DFT results

BaPdS₂ [Imma] by r2SCAN => mean atomic volume 22 Å³ per atom
Ta2GeSi3 [Amm2] by SevenNet-0 (machine-learned potential) => bulk modulus K 164 GPa
rock-salt GeS [Fm-3m] by SCAN (remark: doubtful: it includes the strain energy of another functional's geometry) => heat of formation -0.2 eV per atom [observed: GeS (Pnma): formation enthalpy -69 kJ/mol (298 K)]
Mg₂PI [R3m], on the lattice of Mg2PBr by PBE0@PBE => calculated min. direct gap 2.891 eV
CrHfCN [P4/mmm] by MACE-MPA-0 (machine-learned potential) => lowest zone-center optical phonon frequency (negative if imaginary) 161.0 cm-1
Li2PbWO6 [P4/m] by PET-MAD-S 1.6 (machine-learned potential) (remark: without LO-TO splitting) => ω_max(Γ) 883 cm-1
NiMn₃Te₄ [C2/m] by MACE-MPA-0 (machine-learned potential) => mean atomic volume 22 Å³ per atom
Ba₃PbTa₂O₉ [P-3m1] by MACE-MPA-0 (machine-learned potential) (remark: without LO-TO splitting) => ω_max(Γ) 764 cm-1
cubic perovskite NaSbO₃ by BLYP (remark: doubtful: it includes the strain energy of another functional's geometry) => energy difference ΔE with respect to the Pnma phase 91.18 meV atom⁻¹
Ge2Ga2Te5 [P-3m1], +0.8% biaxial strain in the (0001) plane by LDA => calculated E_gap 0.0 eV
FePt [Pm-3m] by PW91 (remark: not the ground state) => total magnetic moment per atom 1.7 μ_B/atom [observed: FePt (P4/mmm): saturation moment per atom 1.7 μB (magnetization)]
B1 NaH, -0.75% biaxial strain in the (001) plane by PBEsol => static dielectric constant κ 9
Pd2PSb2I [P21] by r2SCAN => heat of formation -0.2 eV per atom
Re2MoO9 [Cmmm] by PET-OMat-S (machine-learned potential) => bulk modulus K 140 GPa
AlCu2InO4 [P-3m1], on the lattice of ScCu2InO4 by HSE06 => calculated min. direct gap 3.052 eV
hexagonal La₂O₃ [P-3m1] by HSE06@PBE => calculated min. direct gap 5.851 eV [observed: La2O3 (C-form, Ia-3): optical gap 5.6 eV (film, onset of strong absorption, UV absorption edge)]